Calculated properties

In experiments on Cs3Sb (alloy, Fd-3m), the band gap is 1.6 eV (300 K). Calculations on cubic Cs3Sb in Fm-3m with HSE06@PBE yield a computed smallest direct gap of 1.558 eV.